Relaxed structures from a DFT study of interstitial Pt in ZnInGaO4 (R3m)

They can include metastable forms and reference structures, such as a clean host or a free molecule. Learned potentials proposed many of the starting structures, and made any amorphous part.

A periodic cell (Ga9In9O36PtZn9), relaxed in HSE06:
64
Lattice="-4.966 -8.6013 0 4.966 -8.6013 0 -1.6553 -4.7785 8.5883" pbc="T T T"
Zn -2.395 -5.216 0.06
O -0.014 -9.606 0.539
O -1.685 -12.437 0.554
O 1.745 -12.205 0.613
O -3.334 -9.612 0.572
O 3.297 -9.578 0.606
O -1.404 -6.727 0.613
O 1.652 -6.74 0.61
O -0.054 -3.863 0.558
O -0.499 -15.633 0.725
O 1.632 -14.373 2.373
O -1.676 -8.634 2.443
Ga -0.046 -15.335 2.536
Ga -1.684 -12.455 2.526
Ga 1.629 -12.439 2.525
O -3.339 -11.515 2.506
O -0.036 -11.511 2.519
Ga -3.319 -9.597 2.533
Ga -0.016 -9.587 2.491
O 1.656 -8.636 2.524
Ga -1.638 -6.728 2.54
O -1.691 -14.328 2.593
O 3.316 -11.505 2.62
Ga 3.305 -9.592 2.552
Ga 1.656 -6.715 2.56
O 0.02 -5.726 2.617
Ga -0.014 -3.846 2.565
O -0.003 -17.276 2.667
O 1.584 -12.508 4.445
O -0.038 -9.57 4.425
O -1.695 -6.742 4.435
O -1.691 -18.226 4.528
O -3.328 -15.343 4.51
O -0.027 -15.294 4.462
O -1.696 -12.462 4.488
O -4.989 -12.414 4.546
O -3.266 -9.605 4.456
In -0.009 -17.215 5.435
In 1.597 -14.4 5.523
In 3.188 -11.561 5.459
In -3.302 -11.507 5.544
In -0.07 -11.508 5.48
In -1.665 -8.634 5.52
In 1.615 -8.641 5.548
In -0.025 -5.776 5.52
In -1.692 -14.37 5.579
O 1.456 -10.53 6.538
O -1.734 -4.972 6.532
O -1.663 -16.29 6.573
O -3.344 -13.415 6.612
O -0.036 -13.414 6.604
O -1.647 -10.528 6.588
O -3.32 -7.675 6.561
O -0.039 -7.676 6.6
O -4.592 -10.28 6.681
Pt -1.003 -19.7 7.879
Zn -1.664 -16.307 8.534
Zn -1.469 -10.525 8.513
Zn 1.53 -10.48 8.516
Zn -3.227 -7.515 8.489
Zn -1.66 -4.948 8.495
Zn -3.342 -13.394 8.586
Zn -0.013 -13.412 8.586
Zn -0.019 -7.674 8.57

A periodic cell (Ga9In9O36PtZn9, charge +1, net moment 1 μB), relaxed in DD-RSH-CAM:
64
Lattice="-4.966 -8.6013 0 4.966 -8.6013 0 -1.6553 -4.7785 8.5883" pbc="T T T"
Zn -0.014 -11.673 0.255
Zn 1.825 -8.486 0.254
O 0.003 -9.557 0.516
O -0.032 -15.272 0.605
O -1.737 -12.49 0.616
O 1.735 -12.495 0.633
O 3.411 -9.59 0.633
O -3.278 -9.538 0.554
O -1.655 -6.727 0.554
O 1.673 -6.586 0.616
O -0.016 -3.813 0.579
O 0.019 -11.475 2.421
O 1.672 -8.612 2.423
O 0.04 -17.191 2.55
Ga 0.026 -15.305 2.527
Ga -1.688 -12.364 2.502
O -3.331 -11.442 2.497
Ga -3.283 -9.545 2.516
O -1.611 -8.626 2.521
Ga -1.651 -6.718 2.517
Ga 1.588 -6.69 2.502
O -0.032 -5.728 2.496
Ga -0.011 -3.815 2.526
O 1.666 -14.374 2.551
Ga 1.699 -12.458 2.566
O 3.316 -11.47 2.585
Ga 0.022 -9.568 2.556
Ga 3.362 -9.576 2.566
O -1.684 -14.317 2.704
O -1.612 -12.257 4.427
O 1.533 -6.808 4.428
O -1.652 -18.131 4.481
O 0.009 -15.297 4.509
O -4.945 -12.435 4.46
O 1.634 -12.439 4.481
O -3.282 -9.565 4.473
O 0.044 -9.581 4.478
O -1.634 -6.709 4.473
In -1.85 -14.221 4.95
In 0.037 -17.264 5.53
In 1.727 -14.336 5.53
In 3.328 -11.477 5.507
In -1.626 -8.618 5.524
In -3.319 -11.437 5.561
In 0.03 -11.449 5.603
In 1.655 -8.635 5.603
In -0.03 -5.74 5.562
O -3.321 -13.371 6.472
O -4.961 -10.548 6.59
O -1.641 -10.512 6.603
O 1.689 -10.53 6.581
O -3.264 -7.67 6.571
O 0.008 -7.656 6.602
O -1.621 -4.763 6.591
O -1.658 -16.649 6.825
O 0.346 -13.176 6.823
Pt -0.725 -14.873 7.055
Zn -3.295 -13.388 8.481
Zn 1.665 -10.517 8.524
Zn -6.588 -13.372 8.573
Zn -4.955 -10.545 8.572
Zn -1.685 -10.487 8.586
Zn -3.306 -7.648 8.562
Zn -0.037 -7.632 8.585

A periodic cell (Ga9In9O36PtZn9), relaxed in DD-RSH-CAM:
64
Lattice="-4.966 -8.6013 0 4.966 -8.6013 0 -1.6553 -4.7785 8.5883" pbc="T T T"
Zn -1.684 -8.614 0.004
Zn 1.642 -8.633 0.005
Zn -2.412 -5.228 0.063
O -1.688 -12.441 0.563
O 1.749 -12.212 0.624
O -3.338 -9.612 0.579
O -0.014 -9.603 0.553
O 3.297 -9.579 0.615
O -1.406 -6.724 0.626
O 1.652 -6.738 0.619
O -0.062 -3.867 0.564
O -0.48 -15.618 0.72
O 1.636 -14.371 2.386
O -1.676 -8.635 2.446
Ga -0.046 -15.336 2.534
Ga -1.684 -12.457 2.529
Ga 1.628 -12.437 2.528
O -3.34 -11.515 2.506
O -0.036 -11.51 2.514
Ga -3.32 -9.596 2.534
Ga -0.017 -9.587 2.497
O 1.655 -8.635 2.526
Ga -1.634 -6.729 2.545
O -1.69 -14.33 2.592
O 3.316 -11.503 2.624
Ga 3.304 -9.59 2.555
Ga 1.656 -6.715 2.565
O 0.022 -5.726 2.614
Ga -0.014 -3.847 2.567
O -0.005 -17.274 2.653
O 1.58 -12.506 4.442
O -0.039 -9.571 4.426
O -1.688 -6.744 4.436
O -1.687 -18.222 4.527
O -3.329 -15.342 4.51
O -0.024 -15.3 4.46
O -1.693 -12.458 4.486
O -4.989 -12.418 4.544
O -3.268 -9.601 4.452
In -0.006 -17.214 5.441
In 3.186 -11.562 5.434
In 1.599 -14.401 5.516
In -3.3 -11.505 5.535
In -0.069 -11.507 5.484
In -1.665 -8.634 5.515
In 1.616 -8.641 5.544
In -0.025 -5.776 5.524
In -1.69 -14.37 5.57
O 1.463 -10.531 6.528
O -1.736 -4.966 6.522
O -1.664 -16.286 6.567
O -3.339 -13.413 6.602
O -0.036 -13.417 6.595
O -1.647 -10.528 6.581
O -3.318 -7.671 6.554
O -0.038 -7.678 6.593
O -4.597 -10.288 6.664
Pt -0.999 -19.701 7.861
Zn -1.663 -16.303 8.543
Zn -1.476 -10.533 8.521
Zn 1.531 -10.488 8.523
Zn -3.236 -7.516 8.496
Zn -1.669 -4.942 8.503
Zn -0.02 -7.676 8.578

A periodic cell (Ga9In9O36PtZn9), relaxed in r2SCAN with forces of up to 0.11 eV/Å left:
64
Lattice="-4.966 -8.6013 0 4.966 -8.6013 0 -1.6553 -4.7785 8.5883" pbc="T T T"
Zn -1.686 -8.618 0
Zn 1.642 -8.636 0
Zn -2.383 -5.212 0.063
O -1.688 -12.437 0.55
O -0.014 -9.605 0.534
O 1.742 -12.2 0.605
O -3.332 -9.612 0.564
O 3.293 -9.577 0.604
O -1.398 -6.734 0.603
O 1.654 -6.745 0.607
O -0.052 -3.857 0.558
O -0.525 -15.646 0.731
O 1.628 -14.377 2.362
O -1.674 -8.632 2.436
Ga -0.048 -15.338 2.538
Ga -1.685 -12.454 2.521
Ga 1.627 -12.442 2.518
O -3.338 -11.512 2.502
O -0.036 -11.51 2.505
Ga -3.318 -9.594 2.525
Ga -0.016 -9.587 2.491
O 1.654 -8.636 2.523
Ga -1.638 -6.725 2.532
O -1.692 -14.329 2.595
O 3.312 -11.505 2.624
Ga 3.302 -9.593 2.552
Ga 1.654 -6.717 2.559
O 0.02 -5.726 2.608
Ga -0.014 -3.844 2.561
O -0.004 -17.276 2.66
O 1.582 -12.511 4.44
O -3.264 -9.604 4.447
O -0.037 -9.573 4.423
O -1.695 -6.739 4.431
O -1.692 -18.223 4.523
O -3.328 -15.345 4.506
O -0.03 -15.291 4.462
O -1.695 -12.465 4.48
O -4.986 -12.416 4.539
In -0.009 -17.215 5.438
In 1.597 -14.398 5.525
In 3.192 -11.559 5.466
In -3.3 -11.506 5.54
In -0.068 -11.51 5.486
In -1.666 -8.634 5.521
In -0.025 -5.775 5.526
In -1.694 -14.371 5.585
In 1.615 -8.642 5.556
O -1.734 -4.971 6.543
O -1.661 -16.293 6.586
O -3.346 -13.412 6.622
O -0.035 -13.412 6.615
O -1.646 -10.527 6.596
O 1.458 -10.532 6.55
O -3.322 -7.676 6.565
O -0.04 -7.676 6.61
O -4.575 -10.272 6.687
Pt -1 -19.699 7.895
Zn -1.67 -16.305 8.54
Zn -1.464 -10.518 8.518
Zn 1.528 -10.479 8.52
Zn -3.224 -7.516 8.485
Zn -1.663 -4.951 8.499
Zn -0.018 -7.675 8.571

A periodic cell (Ga9In9O36PtZn9, charge +1, net moment 1 μB), relaxed in DD-RSH-CAM with forces of up to 0.21 eV/Å left:
64
Lattice="-4.966 -8.6013 0 4.966 -8.6013 0 -1.6553 -4.7785 8.5883" pbc="T T T"
Zn -1.647 -8.618 0.006
Zn 1.645 -8.621 0.002
Zn -3.119 -5.681 0.251
Zn 3.114 -5.664 0.263
O -0.015 -15.292 0.526
O -1.675 -12.345 0.617
O 1.687 -12.332 0.607
O 0.005 -9.563 0.58
O 3.331 -9.566 0.576
O -3.336 -9.518 0.559
O -1.564 -6.738 0.637
O 1.572 -6.746 0.642
O -0.012 -3.819 0.56
O 1.658 -14.336 2.429
O -0.005 -17.162 2.524
O -1.668 -14.319 2.465
Ga 1.597 -12.409 2.49
O -3.312 -11.434 2.49
O -0.017 -11.448 2.523
Ga -0.003 -9.556 2.533
Ga -3.319 -9.535 2.522
Ga 3.325 -9.524 2.5
O -1.656 -8.622 2.534
O 1.666 -8.62 2.548
Ga 0.064 -3.841 2.467
Ga -0.009 -15.271 2.55
Ga -1.665 -12.372 2.567
Ga -1.619 -6.716 2.57
Ga 1.629 -6.711 2.577
O 0.01 -5.721 2.551
O 3.324 -11.492 2.671
O -4.806 -12.461 4.436
O 1.513 -12.476 4.423
O -1.646 -18.136 4.489
O -3.299 -15.28 4.489
O 0 -15.248 4.47
O -1.66 -12.411 4.488
O 0.014 -9.557 4.484
O -3.329 -9.55 4.473
O -1.667 -6.68 4.466
In 3.322 -11.681 4.935
In 0.037 -17.148 5.512
In -1.654 -8.598 5.522
In 1.611 -8.555 5.535
In -1.658 -14.297 5.56
In 1.638 -14.339 5.572
In -3.282 -11.445 5.587
In -0.038 -11.449 5.582
In 0.019 -5.738 5.564
O -1.657 -4.791 6.488
O -1.651 -16.195 6.569
O -3.31 -13.361 6.612
O -0.001 -13.358 6.609
O -1.661 -10.484 6.596
O -3.291 -7.612 6.57
O -0.03 -7.606 6.589
O -4.622 -10.304 6.821
O 1.306 -10.325 6.816
Pt -1.658 -18.989 7.06
Zn -3.293 -7.625 8.525
Zn -1.656 -4.765 8.491
Zn -4.973 -16.202 8.57
Zn -1.668 -16.232 8.563
Zn -1.652 -10.518 8.559
